DFT results

Calculations on NTiZr2 [Immm, no. 71] (pH: 0) with a Pourbaix diagram (r2SCAN, with tabulated energies of ions and oxides) yield a Pourbaix decomposition energy at pH 0 and 0.34 V of 4.21 eV per atom, an atomic fraction lost to dissolution or gas evolution at pH 0 and 0.34 V (excluding O and H) of 50 % and a Pilling–Bedworth ratio for the O-containing solids formed at pH 0 and 0.34 V of 1.0.

Calculations on AlCaNaO7Si2 [P21, no. 4] with r²SCAN yield a V/N of 12 Å^3/atom.